DFT results

compound & space group & system & expt. & theory & average volume per atom [Å^3/atom] \\
\hline
HfTiSe$_4$ & Pc & - & - & DFT-PBE & 22 \\
GaB$_3$N$_3$As & Cm & - & - & rev-vdW-DF2 & 12 \\
L12 FeNi$_3$ & - & uniaxial strain ∥ [001]: +1.5% & unstrained FeNi3 (Pm-3m): volume = 11.14 Å³/atom (diffraction) & optB88-vdW & 11 \\
Nb$_4$SiCN$_2$ & C2/m & +3% (001) biaxial strain & - & SevenNet-0 (machine-learned potential) & 14 \\
rutile MnF2 & P42/mnm & - & volume = 13.11 Å³/atom (diffraction) & DFT-PBE & 14 \\
Fe$_4$Ni & Fmmm & -1% (001) biaxial strain & - & EAM (force field) & 11 \\
Ga$_3$AlP$_4$ & Pmm2 & - & - & SevenNet-0 (machine-learned potential) & 21 \\
GaIn$_5$N$_6$ & P3m1 & +3% (11$\bar{2}$0) biaxial strain & - & DFT-PBE & 16 \\
InGa3Sb4 & P-43m & -2.25% biaxial strain in the (111) plane & - & MACE-MPA-0 (machine-learned potential) & 30 \\
SrGa$_2$ & P6/mmm & - & - & PBEsol+D3(BJ) & 24 \\
Ge3Si13 & Pm & +0.75% biaxial strain in the (001) plane & - & DFT-PBE & 21 \\
KMoAl$_2$F$_6$ & Fm$\bar{3}$m & - & - & MACE-MPA-0 (machine-learned potential) & 20 \\
ScGaN$_2$ & P3m1 & under an applied pressure of 5 GPa & - & DFT-PBEsol & 12 \\
MnZnPI & Cm & +1.5% (010) biaxial strain & - & DFT-PBE & 27 \\
AlSbSeTe$_2$ & R3m & - & - & rev-vdW-DF2 & 28 \\
orthorhombic ReMo$_2$TiS$_8$ & #44 & +1% uniaxial strain along [100] & - & vdW-DF-C09 & 17 \\
ZrTiPt$_2$Si$_4$ & Pm & +1.5% (010) biaxial strain & - & DFT-PBE & 16 \\
In$_3$PAsSb & P3m1 & - & - & PBEsol+D3(BJ) & 28 \\
Ta$_2$O$_5$ & Cmmm & uniaxial strain ∥ [010]: -2% & unstrained Ta2O5 (Pmmm): volume = 12.73 Å³/atom (diffraction) & DFT-PBE & 14 \\
Ti$_3$TaCo$_{12}$ & R$\bar{3}$m & +1.2% (0001) biaxial strain & - & MACE-MPA-0 (machine-learned potential) & 12 \\
Pd$_5$GaAs & P4/mmm & uniaxial strain ∥ [110]: +1% & - & SevenNet-l3i5 (machine-learned potential) & 16 \\
Ti2Ni2Cu2Al9 & P3m1 & - & - & PET-OMat-S (machine-learned potential) & 16 \\
HfZr$_3$S$_8$ & P$\bar{4}$m2 & - & - & r2SCAN+D3(BJ) & 20 \\
WMoS$_3$Se & P3m1 & -0.8% (0001) biaxial strain & - & PBE+D3(BJ) & 18 \\
4H-SiC & - & P63mc starting geometry & SiC (R3m): volume = 10.36 Å³/atom (diffraction) & DFT (r2SCAN) & 10 \\
rutile TiO$_2$ & P4$_2$/mnm & under an applied pressure of 4.5 GPa & TiO2 (P42/mnm) at ambient pressure: volume = 10.38 Å³/atom (diffraction) & SevenNet-l3i5 (machine-learned potential) & 10 \\
InGaAlP3 & P3m1 & - & - & revTPSS & 22 \\
Cd2SSe & R-3m & - & - & PET-OMat-S (machine-learned potential) & 22 \\
Ga$_2$AsSb & Pmc2$_1$ & uniaxial strain ∥ [100]: +1% & - & SevenNet-0+D3(BJ) (machine-learned potential) & 26 \\
Ba$_3$SrNb$_2$O$_9$ & P$\bar{3}$m1 & +1.5% (0001) biaxial strain & unstrained Ba3SrNb2O9 (P63/mmc): volume = 16.33 Å³/atom (diffraction) & PET-MAD-S 1.6 (machine-learned potential) & 16 \\
stishovite (SiO2) & P42/mnm & - & volume = 7.77 Å³/atom (diffraction) & DFT-PBE & 8 \\
InGaTe$_2$ & R$\bar{3}$m & - & - & DFT-PBEsol & 27 \\